Crystal	Space group	System	Method	Remark	Result	lab value
orthorhombic Ti2PtPdSi2	Pmn2_1	(100)-plane biaxial strain: +3%	GGA-PBE	-	E(ε) − E(0) 20.75 meV per atom; ⟨σ∥⟩ (tension positive) 7.074 GPa	-
trigonal Li2ZrN2 (lithium zirconium nitride)	P-3m1	-1.5% [11-20] uniaxial strain	HSE06@PBE	-	calculated minimum direct band gap 3.585 eV	-
tetragonal TiAu2	I4/mmm	(001)-plane biaxial strain: +0.8%	MACE-MPA-0 (machine-learned potential)	-	lowest optical-branch frequency at the BZ center (negative for an imaginary mode) 111.1 cm^-1	-
monoclinic OsIrSe4	P2/m	under 2 GPa pressure	DFT-LDA	-	average volume per atom 19.2 Å³ per atom	-
tetragonal RhO2 (rhodium dioxide)	P4_2/mnm	-	GGA-PBE	-	calculated band gap 0.00 eV	-
tetragonal YTaO4 (yttrium tantalate)	I-4m2	-	WC	-	calculated minimum direct band gap 3.030 eV	YTaO4 (C2/c): band gap = 5.0 eV (transmittance)
monoclinic Au7Cu3	C2	(100)-plane biaxial strain: +1.5%	GGA-PBE	doubtful	E(ε) − E(0) 1.938 meV per atom	-
zincblende gallium antimonide	F-43m	-	PET-MAD-S 1.6 (machine-learned potential)	-	average volume per atom 28.9 Å³ per atom	-